Crystal	Space group	System	measured	Functional	Remark	Result
rhombohedral ordered Ga₀.₂₅Al₀.₇₅P₀.₇₅As₀.₂₅	R3m, no. 160	(11-20) surface, film 5.8 angstroms in thickness	-	DFT (PBEsol)	-	electron affinity 5.18 eV
monoclinic GeO₆Ti₂	C2, no. 5	-	-	MACE-MPA-0 (machine-learned potential)	-	ΔHf -2.72 eV per atom
monoclinic ordered Mg₀.₆Zn₀.₄O	C2/m, no. 12	(100) surface, film 8.6 angstroms in thickness	-	DFT-LDA	-	surface energy per unit area 2.90 J/m^2
GeC (germanium carbide)	-	neutral C_{Ge} center in a sheet, in the germanium-rich limit, using a cell of 32 atoms	-	RPBE+D3	-	defect formation energy -1.10 eV
t-zirconia	-	neutral V_{Zr} center, calculated in a cell of 24 atoms	-	rSCAN	-	net spin magnetization integrated over the cell 4 Bohr magnetons; maximum local spin moment 0.681 Bohr magnetons
cubic CoFeNi₂V₁₂	Fm-3, no. 202	-	-	PET-OMat-S (machine-learned potential)	-	ΔHf -0.17 eV per atom
orthorhombic BiI₂SbSe₂	Pmc2₁, no. 26	ultrathin sheet, number of layers: 1	-	PBE+D3(BJ)	-	cleavage energy 0.59 J/m^2
InN (indium nitride)	-	(110) slab, thickness ≈ 8 Å	-	RPBE	-	electronic density of states near the Fermi level (within about 0.2 eV) 0.233 states/eV per atom
trigonal Al₆As₅P	P31m, no. 157	(10-10) surface, film 6.0 angstroms in thickness	-	PET-MAD-S 1.6 (machine-learned potential)	-	surface energy per unit area 0.81 J/m^2
rhombohedral ReRu	R-3m, no. 166	(11-20) surface, film 9.5 angstroms in thickness	-	PBEsol+SOC	-	E_vac − EF 4.43 eV
triclinic ordered Ga₀.₂₅Al₀.₇₅Sb	P1, no. 1	neutral V_{Sb} center (site 3 of 4), 32-atom cell, chemical potentials of the pure elements	-	DFT (PBE)	-	defect formation energy 3.26 eV
rhombohedral NbSTe	R3m, no. 160	ultrathin sheet, number of layers: 1	-	rSCAN	doubtful	E_vac − EF 5.06 eV
SnGeSe4	P2/m	-	-	PET-OMat-S (machine-learned potential)	doubtful: it includes the strain energy of another functional's geometry	ΔHf -0.20 eV per atom
monoclinic CrF₂ (chromium(II) fluoride)	P2₁/c, no. 14	O_{F} center, biaxial ε∥ = -1.2% on (100), 6.25% O	-	PBE0	-	calculated largest Eg near the Fermi energy 2.392 eV; calculated occupied-unoccupied gap 2.392 eV; net spin magnetization integrated over the cell 31 Bohr magnetons; maximum local spin moment 3.111 Bohr magnetons
NbWMo	P3m1	(11-20) surface, 11.2 Å film	-	revPBE	-	electronic density of states near the Fermi level (within about 0.2 eV) 0.704 states/eV per atom
GaS (gallium(II) sulfide)	-	Si_{Ga} center in a sheet, substitution level 1/18	-	DFT (PBEsol)	-	lattice constant a 3.565 angstrom; vertical distance between the top and bottom atoms 4.668 angstrom; avg. dopant–NN distance (4 neighbors) 2.248 angstrom; relative change in area per atom -0.180 %
Co₂Fe	-	(0001) slab, ≈12-Å-thick layer, film plane {111} in the underlying cubic frame	-	DFT (PBE)	-	calculated band gap 0.00 eV
Cs2AgBiBr6	Fm-3m	K substituting for Ag, 1 in 4	undoped Cs2AgBiBr6 (cubic double perovskite, Fm-3m): band gap 2.22 eV (powder, UV-Vis absorption)	HSE06@PBE	doubtful	calculated largest Eg near the Fermi energy 2.139 eV
Sc2S3	C2/m	Br substituting for S (site 1 of 2), 1 in 18	-	DFT (PBEsol)	-	lattice constant a 6.305 angstrom; b-axis lattice constant 10.94 angstrom; lattice constant c 6.293 angstrom; avg. dopant–NN distance (4 neighbors) 2.766 angstrom; relative variation of the volume per atom 0.131 %
Zn2SeTe	R3m	(11-20) surface, 6.3 Å film	bulk ZnSe0.5Te0.5 (alloy, F-43m): band gap 2.3 eV	HSE06@PBE	-	calculated band gap 2.54 eV
orthorhombic CoCuSi₂	Pmn2₁, no. 31	-	-	DFT (PBE)	without LO-TO splitting	highest optical phonon frequency at Γ 382 cm⁻¹
MoReSn2S8	P3m1	neutral S vacancy (site 1 of 8), 36-atom cell	-	PBE+D3(BJ)	-	mean radial displacement of the defect's first coordination shell (positive outward) -0.060 angstrom; max. displacement of host atoms 0.241 angstrom
AlBN2	#8	Zn replacing B (site 3 of 3), dopant: Zn, 16.7%	-	PBE+D3	doubtful	net spin magnetization integrated over the cell 0.497 Bohr magnetons; maximum local spin moment 0.078 Bohr magnetons
In2SeS	R3m	-	-	PET-MAD-S 1.6+D3(BJ) (machine-learned potential)	without LO-TO splitting	highest optical phonon frequency at Γ 290 cm⁻¹